Compound  Symmetry  System  Functional  Calculated bandgap energy [eV]  experiment
Lu2ScMg9  No. 164  in the Lu2ScTl9 lattice  PW91  0.0  -
La3AgSiS7  No. 173  -1.5% biaxial strain parallel to (0001), zero out-of-plane strain  PBE+D3(BJ)  1.9  -
MnCoNi  No. 156  -  revTPSS  0.0  -
RbNa5S6  No. 38  -  SCAN  1.2  -
WMoSe4  No. 187  -0.75% uniaxial deformation along [0001]  GW (G0W0@PBE)  1.1  Mo0.5W0.5Se2 (monolayer, P63/mmc): optical gap = 1.57 eV (monolayer, 300 K, photoluminescence)
Re3Ga  No. 63  at 6 gigapascals  PBEsol  0.0  -
Au7Zn  No. 10  -1.5% uniaxial deformation along [010]  PBEsol  0.0  -
Cd3GaN  No. 221  in the Zn3GaN lattice  LDA  0.0  -